compound, space group, case, functional, remark, V/N [A^3/atom], measured
calcium dicarbide-II, C2/c, -, DFT (PBEsol), -, 15.5, CaC2 (P-1): volume 16.32 Å³/atom (diffraction)
In3Ga3Al2As8, P3m1, -, GFN1-xTB (tight binding), -, 24.1, -
TaVWN3, Amm2, under an applied pressure of 1.5 GPa, r2SCAN meta-GGA, -, 9.9, -
PdNi3Sn2Si2, Pm, -, DFT (PBE), -, 15.9, -
CaCdAsBr, Pmm2, under an applied pressure of 1 GPa, SevenNet-0+D3(BJ) (machine-learned potential), doubtful: it relaxed to a cell whose proportions differ from the given one's by over 8%, 32.7, -
BaSr2Cl6, P-6, (0001)-plane biaxial strain: -3%, r2SCAN meta-GGA, -, 25.9, -
AgInBi, Imm2, -2% axial strain in the [010] direction, WC, -, 24.3, -
hafnium titanate (HfTiO4), P-4m2, -, PET-OMat-S (machine-learned potential), -, 10.7, -